Simulation summary

compound; space group; case; theory; remark; average volume per atom [A^3/atom]; observed
PtCo2Al6; P4/mmm; at 2 GPa; EAM (force field); -; 16.7; -
ordered Sn₀.₃Ge₀.₄Si₀.₃; #8; -; MACE-MPA-0 (machine-learned potential); -; 25.7; -
Rb2PbO3; Cmc21; -; PET-MAD-S 1.6 (machine-learned potential); -; 20.5; volume = 20.34 Å³/atom (diffraction)
TiW intermetallic; #65; uniaxial strain ε = +3.6% along [001]; EAM (force field); -; 17.1; -
BP; #194; -; rev-vdW-DF2; -; 15.8; BP (F-43m): volume = 11.77 Å³/atom (diffraction)
AgInPCl; P3m1; +3% biaxial strain in the (10-10) plane; PET-OMAD-S+D3(BJ) (machine-learned potential); -; 25.6; -
LaAlO₃ (lanthanum aluminum oxide); #156; -; GGA-PBE; -; 13.8; LaAlO3 (Pm-3m): volume = 11.08 Å³/atom (diffraction)
ordered Ga₀.₅Al₀.₅P; #115; uniaxial strain ε = +0.8% along [100]; SevenNet-0 (machine-learned potential); -; 20.9; -
ordered Hf₀.₅Zr₀.₅NbSi₂; #25; -; MACE-MPA-0 (machine-learned potential); -; 16.8; -
ZnAl intermetallic; #166; -; PET-MAD-S 1.6 (machine-learned potential); -; 15.2; -
AsNb₃P₂; #8; -1% biaxial strain parallel to (010); PET-MAD-S 1.6 (machine-learned potential); -; 16.3; -
langasite-type Ba₃Ga₃NbO₁₄Si₂; -; -; GGA-PBEsol; -; 14.2; -
CaGeH₂O₄; #122; -; SevenNet-l3i5 (machine-learned potential); -; 10.5; -
InGa₃Al₂N₆ (indium gallium aluminum nitride); #8; uniaxial strain ε = +2% along [010]; MACE-MPA-0 (machine-learned potential); -; 12.1; -
ordered Ge₀.₅Si₀.₅O₂; #1; C2 atomic arrangement with 25% mixed pairs; PBE+D3(BJ); -; 15.5; -
Mn3FeGe4; R3; -; MACE-MPA-0 (machine-learned potential); -; 13.4; -
cubic perovskite LiO₃Ta; -; -; r²SCAN; -; 12.2; LiO3Ta (R3c): volume = 10.57 Å³/atom (293 K, diffraction)
B₂NP; #115; -; MACE-MPA-0 (machine-learned potential); doubtful: it relaxed to a cell whose proportions differ from the given one's by over 8%; 8.8; -
KRbSn₂O₃ (potassium rubidium tin oxide); #166; +1.6% biaxial strain parallel to (0001); PET-MAD-S 1.6 (machine-learned potential); -; 23.2; -
pyrite-type MgTe₂; #205; -; r²SCAN; -; 29.5; volume = 28.89 Å³/atom (diffraction)
RhAuPb4; I422; -; MACE-MPA-0 (machine-learned potential); -; 24.7; -
anatase TiO2; I41/amd; -; GGA-PBEsol; -; 11.4; volume = 11.35 Å³/atom (298 K, diffraction)
BiGaGe₂S₅; #156; pressure: 6 GPa; r2SCAN+rVV10; -; 19.1; -
ordered AlAs₀.₅Sb₀.₅; #160; -1% biaxial strain parallel to (112̄0); r2SCAN+rVV10; -; 25.6; -